Crystal, Space group, Method, Result, experimental value
Pd2MnIn, Pmmm, r²SCAN, Pd–Mn nearest-neighbor distance 2.73 Å; Pd–In nearest-neighbor distance 2.82 Å, -
SnAlPd4Y2, #164, r²SCAN, V/N 19 Å^3/atom, -
AuPt2Sc, #123, r²SCAN, Fermi-level density of states g(EF) in the presence of SOC 0.08 per eV per atom, -
LiCeIn2Cl6, C2/m, r2SCAN+U, total magnetic moment per atom 0.1 Bohr magnetons per atom, -
InIr5Sc4, #123, r²SCAN, electric field gradient Vzz at In -3.71 ×10²¹ V/m²; asymmetry parameter η of the In EFG tensor 0.00; In NQCC (absolute value) 69.3 MHz; highest nuclear quadrupole resonance frequency of indium 11.5 MHz, -
barium hexafluoroiridate(IV), #166, r²SCAN, V/N 15 Å^3/atom, "BaIrF6 (R-3): volume = 14.38 Å³/atom (293 K, diffraction)"
Ni3Ca2Ge2, #12, r²SCAN, bare plasma frequency ωpl 3.28 eV; root-mean-square Fermi velocity 4.05 ×10⁵ m/s; product of resistivity and mean free path 20.6 ×10⁻¹⁶ Ω m²; plasma frequency along the direction where it is lowest 1.13 eV; maximum Drude plasma frequency 4.59 eV; ρλ along the most favorable axis 11.4 ×10⁻¹⁶ Ω m², -
C12H10N2O7S2Zn2, #2, r2SCAN+rVV10, electron effective mass m* 9.40 m_0, -
Ba4CaU3O12, C2/m, r2SCAN+U, formation energy from the elements -3.5 eV per atom, -
Ni7HfP2, #139, r²SCAN, L* 79; CIELAB a* -2; CIE 1976 b* coordinate 5; colour coordinate C* (CIELAB) 5, -
Nb4RuS8, #194, HSE, theoretical electronic band gap 0.0 eV, -
MnY2Na3O6, #12, r2SCAN+U shifted to the HSE06 gap, RI (long-wavelength limit) 1.86; high-frequency dielectric constant ε∞ 3.46; n(589 nm) 1.91; Δn (long-wavelength limit) 0.148; birefringence Δn at 589 nm 0.164; direct absorption onset at α = 1 μm⁻¹ 3.93 eV, -